Calculated properties

Experiment gives GdPtBi (F-43m) an ordered moment of 7.6 μB (half-Heusler (MgAgAs type), for Gd, 0 K, neutron powder diffraction). With HSEsol, we obtain for GdPtBi in F-43m a largest local magnetic moment (spin contribution) of 6.917 μB.

Calculations on SbAsFeGaO6 in R3 (superlattice with 1/1 periodicity) with PBE (remark: not the ground state) yield a largest local magnetic moment (spin contribution) of 3.607 μB.

With rev-vdW-DF2, we obtain for a sheet of CrPCl (two layers, parallel, P over Cl) a largest local magnetic moment (spin contribution) of 2.349 μB and a bilayer E_bind per unit area of 0.254 J/m2.

With PBEsol, we obtain for Cu2CoSn in Cmcm (remark: doubtful) a largest local magnetic moment (spin contribution) of 0.000 μB.